First-principles data

crystal & space group & system & method & remark & result & experiment \\
\hline
zinc-blende CdS & F-43m & (110) surface, 8.4 Å film & PBE & - & ionization energy 6.01 eV & CdS (phase not stated): ionisation energy = 6.7 eV (single crystal, (110) face, 1x1 surface) \\
InGaSeTe & R3m, No. 160 & ultrathin sheet, 3-layer slab & r²SCAN & doubtful & ionization energy 5.83 eV & - \\
(0 1 0)-oriented monoclinic HfO2 surface & P21/c, No. 14 & 10.3 Å thick layer & HSE06@PBE & - & computed band gap 3.28 eV & bulk HfO2 (monoclinic, P21/c): band gap = 5.8 eV \\
Sn3Bi2 & P-3m1 & (0001) surface, 21.0 Å film & PBE & - & computed band gap 0.00 eV & - \\
TaNb2N3 & Cm & W substituting for Ta (site 1 of 2), 16.7% W & PBE & - & lattice constant a 10.71 Å; lattice constant b 2.911 Å; lattice constant c 8.727 Å; mean distance from the doped site to its 6 nearest neighbours 2.208 Å; change in volume per atom -0.366 % & - \\
(11-20)-oriented ferroelectric LiNbO3 surface & R3c, No. 161 & 5.2 Å thick layer & PBE & - & mean distance to the nearest neighbour 1.880 Å; distance between the film's outermost nuclei 4.437 Å; shortest distance between two atoms 1.777 Å & - \\
Bi2Sb2Se3Te3 & C2/m, No. 12 & ultrathin sheet, 1L & PBE+D4 & doubtful: it includes the strain energy of another functional's geometry & energy of formation -0.17 eV/atom & - \\
(1 0 0)-oriented InAlP2 surface & P-4m2, No. 115 & 18.0 Å thick layer & LDA & doubtful: it includes the strain energy of another functional's geometry & surface energy 0.91 J/m2 & - \\
Cd4HgS5 & R3m, No. 160 & - & PBEsol & - & elastic Debye temperature 204.8 K & - \\
BP & R-3m, No. 166 & - & PBEsol & doubtful: it includes the strain energy of another functional's geometry & energy of formation -0.34 eV/atom & BP (F-43m): formation enthalpy = -115 kJ/mol (give or take 0.024, from β-rhombohedral boron and white phosphorus, at 298 K, by fluorine combustion calorimetry) \\
Ru2NiCu & R-3m, No. 166 & - & PET-OMat-S (machine-learned potential) & - & volume 12.8 Å³/atom & - \\
(0 1 0)-oriented MnP-type NiGe surface & - & 6.9 Å thick layer & PBE & doubtful: it includes the strain energy of another functional's geometry & surface energy 1.44 J/m2 & - \\
gamma-TiAl & P4/mmm & - & PBE & - & lattice constant a 2.820 Å; lattice constant c 4.076 Å; density 3.834 g/cm³; mean distance to the nearest neighbour 2.820 Å; shortest distance between two atoms 2.820 Å & TiAl (tetragonal P4/mmm): a = 2.826, c = 4.074 Å (phase in multiphase Dy-doped Ti-Al alloy, XRD Rietveld refinement); TiAl (γ, P4/mmm): density = 3.83 g/cm³ \\
IrNi2Cu2Al5 & Cm, No. 8 & - & PBEsol & - & volume 13.6 Å³/atom & - \\
wurtzite ZnSe & - & biaxially strained by +2% in the (0001) plane & PBEsol & - & computed widest gap near the Fermi level 0.956 eV; computed gap between filled and empty levels 0.956 eV & unstrained ZnSe (wurtzite, P63mc): band gap = 2.8 eV (0 K, direct) \\
ScInAlN3 & P3m1, No. 156 & neutral Sc-site vacancy (V_Sc), 24-atom simulation cell, with respect to the elemental phases & PBE & doubtful: it includes the strain energy of another functional's geometry & defect formation energy 8.42 eV & - \\
WCrO6 & Amm2 & - & PBEsol & doubtful & volume 13.4 Å³/atom & - \\
zinc blende ZnTe & - & Al at the Zn position (Al_Zn), 6.25% Al substitution & PBE & - & lattice constant a 6.208 Å; mean distance from the doped site to its 4 nearest neighbours 2.705 Å; change in volume per atom 1.419 % & - \\
pyrite-type NiS2 & - & Co at the Ni position (Co_Ni), 1 of 8 replaced & MACE-MPA-0 (machine-learned potential) & - & substitution energy -0.27 eV & - \\
wurtzite SiC & - & N at the C position (N_C), 5.56% N substitution & r²SCAN & - & lattice constant a 3.076 Å; lattice constant c 5.024 Å; mean distance from the doped site to its 4 nearest neighbours 1.908 Å; change in volume per atom -0.362 % & - \\
PtNi3 & Cmmm, No. 65 & - & PBEsol & doubtful & net moment 0.58 μB/atom & Ni0.75Pt0.25 (alloy): saturation moment per atom = 0.44 μB \\
orthorhombic GeS & Pnma & sheet, 1 layer & HSE06@PBE & - & computed band gap 2.25 eV & GeS (Pnma): band gap = 1.6 eV (nanostructure, 60 layers, absorption edge) \\
Ti3Sn2Sb2 & C2/m & (110) surface, 8.0 Å film & PBE+SOC & - & work function 4.03 eV & - \\
BeZnO2 & P3m1, No. 156 & Li at the Be position (Li_Be), 1 of 9 replaced & PET-OMat-S (machine-learned potential) & - & substitution energy 1.63 eV & - \\
Ta5NbN6 & P-62m & (10-10) surface, 4.5 Å film & PBEsol & - & density of states within about 0.2 eV of the Fermi level 0.919 states/eV per atom & - \\
chalcopyrite AgGaS2 & I-42d, No. 122 & neutral S-site vacancy (V_S), 32-atom host supercell & PBEsol & - & mean outward shift of the defect site's first shell of neighbours -0.636 Å; largest shift of a host atom 1.052 Å & - \\
In2Si2O7 & C2/m & (110) surface, 10.5 Å film & PBE & - & electron affinity 5.09 eV & - \\
(1 1 0)-oriented L10 NiFe surface & - & 8.9 Å thick layer & CHGNet 0.3.0 (machine-learned potential) & - & surface energy 1.36 J/m2 & - \\
(1 0 0)-oriented Pd2Ni5 surface & C2/m, No. 12 & 4.2 Å thick layer & LDA & - & net moment 0.59 μB/atom & - \\
TiZrNTe2 & R3m, No. 160 & ultrathin sheet, 1L & PBE+D3(BJ) & - & cleavage energy 0.59 J/m2 & - \\
alpha-quartz SiO2 & P3221 & (0001) surface, 7.3 Å film & SevenNet-l3i5+D3(BJ) (machine-learned potential) & - & surface energy 2.41 J/m2 & SiO2 (quartz, P3121): mean surface energy = 0.78 J/m² (powder) \\
(11-20)-oriented AlTaCSi surface & R3m, No. 160 & 6.1 Å thick layer & PBEsol & - & surface energy 2.13 J/m2 & - \\